crystal, symmetry, theory, volume [Å³ per atom], measured
TiHfMgSrO6, #47, DFT (PBEsol), 12.4, -
fluorite-type cobalt disilicide, #225, PET-OMat-S (machine-learned potential), 12.8, volume = 12.87 Å³/atom (diffraction)